{"formula": "Cr2GeC MAX phase", "sg": "P63/mmc", "xc": "r2SCANh", "remark": "in its own antiferromagnetic order", "magnetic moment [μB/atom]": 0.00}
{"formula": "lithium niobium oxide LiNb3O8", "sg": "#14", "xc": "DFT-LDA", "optical permittivity ε_opt": 5.77}
{"formula": "CdI2-type CoBr2", "xc": "vdW-DF3-opt2", "elastic modulus C33 [GPa]": 32.7, "elastic modulus C44 [GPa]": 8.1, "elastic modulus C66 [GPa]": 13.3}
{"formula": "cubic SrF2", "sg": "#225", "xc": "r2SCAN+rVV10", "average volume per atom [Å^3/atom]": 16.0, "measured": "volume = 15.54 Å³/atom (diffraction)"}
{"formula": "inverse spinel NiFe2O4", "sg": "#74", "xc": "GGA-PBEsol", "remark": "the same as without the splitting, since it is a metal in PBEsol", "highest phonon frequency as q → 0 including the nonanalytic term [cm^-1]": 622}
{"formula": "D88 Zr5Si3", "xc": "rVV10", "unit-cell edge length a [angstrom]": 8.023, "length of lattice vector c [angstrom]": 5.609, "measured": "a = 7.87, c = 5.547 Å (impurity-stabilised (C, N, B or O))"}
{"formula": "cubic GaSb", "case": "structure relaxed with r2SCAN+rVV10", "xc": "evGW0", "theoretical E_g [eV]": 0.99, "measured": "band gap = 0.72 eV (zinc blende, 300 K, optical absorption)"}
{"formula": "tin niobium oxide SnNb2O6", "sg": "#15", "xc": "SCAN", "unit-cell edge length a [angstrom]": 17.136, "b-axis length [angstrom]": 4.885, "length of lattice vector c [angstrom]": 5.583, "interaxial angle β [°]": 91.36, "measured": "SnNb2O6 (C2/c): a = 17.12 Å (film, 20 nm, X-ray diffraction, on the paper's own axes)"}
{"formula": "Pd(IO3)2", "sg": "#61", "xc": "HSE06 hybrid DFT", "theoretical E_g [eV]": 3.11}
{"formula": "rock-salt NaI", "xc": "RPBE", "static dielectric constant κ": 10.2, "measured": "static permittivity = 7.28 (NaCl type)"}
{"formula": "A15 Cr3Ir", "xc": "DFT-LDA", "magnetic moment [μB/atom]": 0.00}
{"formula": "K2Hg(CN)4", "sg": "#227", "xc": "r2SCANh", "average volume per atom [Å^3/atom]": 23.9, "measured": "volume = 23.61 Å³/atom (diffraction)"}
{"formula": "Ruddlesden-Popper Sr2TiO4", "sg": "I4/mmm", "case": "on the r2SCAN structure", "xc": "RPA", "remark": "from hcp Ti", "formation enthalpy [eV/atom]": -3.32, "measured": "formation enthalpy = -2288 kJ/mol (298 K, Kubaschewski's thermochemical tables)"}
{"formula": "yttrium chloride YCl3", "sg": "#12", "xc": "r2SCANh", "theoretical smallest direct band-gap energy E_g,dir [eV]": 6.19}
{"formula": "rubidium copper vanadium sulfide RbCu2VS4", "sg": "#40", "xc": "r2SCAN+D4", "formation enthalpy [eV/atom]": -0.97}
{"formula": "intermetallic ScCo2", "sg": "#227", "xc": "rVV10", "Sc spin moment [μB]": 0.22, "Co spin moment [μB]": 1.06}
{"formula": "gadolinium copper oxide Gd2CuO4", "sg": "#139", "xc": "r2SCAN+rVV10", "average volume per atom [Å^3/atom]": 12.6, "measured": "volume = 12.75 Å³/atom (diffraction)"}
{"formula": "tetradymite-type Sb2Te2Se", "sg": "#166", "xc": "BEEF-vdW", "longitudinal wave velocity v_l [km s⁻¹]": 2.33, "transverse speed of sound [km s⁻¹]": 1.44, "Debye temp. [K]": 129}
{"formula": "tantalum chloride TaCl5", "sg": "#12", "xc": "revPBE", "remark": "it relaxed far from the starting structure", "average volume per atom [Å^3/atom]": 51.5, "measured": "volume = 26.38 Å³/atom (193 K, diffraction)"}
{"formula": "rhombohedral S", "xc": "vdW-DF-cx", "theoretical smallest direct band-gap energy E_g,dir [eV]": 1.93}
{"formula": "calcite-type CoCO3", "xc": "rVV10", "remark": "in its own antiferromagnetic order", "magnetic moment [μB/atom]": 0.00}
{"formula": "sodium cobalt oxide Na7Co2O6", "sg": "#15", "xc": "r2SCAN meta-GGA", "unit-cell edge length a [angstrom]": 14.533, "b-axis length [angstrom]": 5.694, "length of lattice vector c [angstrom]": 10.480, "interaxial angle β [°]": 105.42}
{"formula": "rubidium gold chloride RbAuCl4", "sg": "#15", "xc": "revPBE", "average volume per atom [Å^3/atom]": 38.1, "measured": "volume = 29.33 Å³/atom (diffraction)"}
{"formula": "delafossite CuAlO2", "sg": "#166", "xc": "r2SCAN0", "optical permittivity ε_opt": 4.37, "measured": "electronic permittivity = 3.6 (single crystal, along c, refractive index from interference fringes)"}